[GGA-PBE] CoB (space group Pm-3m, No. 221): atomic volume = 8 Å^3/atom [observed: CoB (Pnma): volume = 7.86 Å³/atom (diffraction)]